Computed values

Experimentally, unstrained TaC (Fm-3m) has a plasma energy of 7.9 eV (fit to optical phase data). Within PBEsol, rock-salt TaC (space group Fm-3m) (+0.5% biaxial strain in the (001) plane) is found to have a density of states N(E) averaged over approximately EF ± 0.2 eV of 0.316 states/eV per atom, an average Fermi velocity of 9.531 10⁵ m/s, a direction-averaged Drude plasma frequency of 8.258 eV, an intraband plasma frequency ωp (E ∥ ab) of 8.266 eV, a Drude ħω_p (c-axis component) of 8.242 eV and a (ρλ)_avg over directions of 6.954 10⁻¹⁶ Ω m².
Within optB86b-vdW, B2 BePd (space group Pm-3m) is found to have a density of states N(E) averaged over approximately EF ± 0.2 eV of 0.414 states/eV per atom, an average Fermi velocity of 6.050 10⁵ m/s, a direction-averaged Drude plasma frequency of 7.109 eV and a (ρλ)_avg over directions of 7.815 10⁻¹⁶ Ω m².
In the lab, Na (Im-3m) at ambient pressure shows a plasma energy of 5.7 eV (Drude fit to optical data). Within LDA (VWN), Na (space group Im-3m) (8 GPa) is found to have a density of states N(E) averaged over approximately EF ± 0.2 eV of 0.356 states/eV per atom, an average Fermi velocity of 11.80 10⁵ m/s, a direction-averaged Drude plasma frequency of 7.372 eV and a (ρλ)_avg over directions of 10.38 10⁻¹⁶ Ω m².
Within WC, rhombohedral Sb (remark: doubtful) is found to have a density of states N(E) averaged over approximately EF ± 0.2 eV of 0.085 states/eV per atom.
Within LDA, L12 LaPd3 (space group Pm-3m) is found to have a density of states N(E) averaged over approximately EF ± 0.2 eV of 0.237 states/eV per atom and an average Fermi velocity of 7.525 10⁵ m/s.
TaRuRhAl (space group P4mm) was studied in r2SCAN, where its density of states N(E) averaged over approximately EF ± 0.2 eV equals 0.551 states/eV per atom, its average Fermi velocity equals 4.570 10⁵ m/s, its direction-averaged Drude plasma frequency equals 4.988 eV, its intraband plasma frequency ωp (E ∥ ab) equals 4.857 eV, its Drude ħω_p (c-axis component) equals 5.240 eV and its (ρλ)_avg over directions equals 10.60 10⁻¹⁶ Ω m².
Within LDA, B2 CoAl (space group Pm-3m) (3 GPa) is found to have a density of states N(E) averaged over approximately EF ± 0.2 eV of 0.377 states/eV per atom and an average Fermi velocity of 3.125 10⁵ m/s.
AlB2-type ScB2 ([11-20]–[0001] shear strain: +1.5%) was studied in WC, where its density of states N(E) averaged over approximately EF ± 0.2 eV equals 0.304 states/eV per atom, its average Fermi velocity equals 6.058 10⁵ m/s, its strain energy equals 1.308 meV/atom and its shear stress τ equals 2.820 GPa.